Calculated properties

PBEsol run on rutile iron difluoride finished: average volume per atom = 11.5 Å3/atom [experiment: volume = 12.16 Å³/atom (diffraction)]
HSEsol run on cubic thallous chloride (TlCl) (Pm3̄m, no. 221) finished: single-crystal elastic constant C33 = 48.0 GPa, single-crystal elastic constant C44 = 10.1 GPa, single-crystal elastic constant C66 = 10.1 GPa [experiment: C44 = 7.6 GPa (single crystal)]
BLYP run on Ba(N3)2 (P21/m) finished: a = 5.590 angstrom, lattice constant b = 4.475 angstrom, unit-cell parameter c = 9.971 angstrom, β = 98.94 ° [experiment: a = 5.448, b = 4.399, c = 9.613 Å (single crystal, single-crystal X-ray diffraction, on the paper's own axes)]
BEEF-vdW run on spinel iron(II) orthogermanate finished: average volume per atom = 10.9 Å3/atom [experiment: volume = 10.63 Å³/atom (diffraction)]